FeV2 [P-3m1], pressure: 7.5 GPa; HISS; volume: 11.4 Å³/atom
BaLiN [Pnma]; LDA; volume: 17.6 Å³/atom
AuAgSr2O4 [C2/m]; OFR2; volume: 15.4 Å³/atom
LaAuSn [P63mc], +1% biaxial strain in the (0001) plane; PBEsol; volume: 25.5 Å³/atom
ordered Sn0.5Si0.5O2 [P63]; rigid-ion Morse (force field) (remark: doubtful); volume: 22.5 Å³/atom
AlTe [R3m]; PET-MAD-S 1.6+D3(BJ) (machine-learned potential); volume: 31.3 Å³/atom
Zn2BeO3 [Imm2]; PBEsol; volume: 9.9 Å³/atom
AgGaSe2 [P-4m2], +0.8% uniaxial strain along [110]; PBEsol; volume: 24.3 Å³/atom; vs expt.: unstrained AgGaSe2 (I-42d): volume 24.26 Å³/atom (diffraction)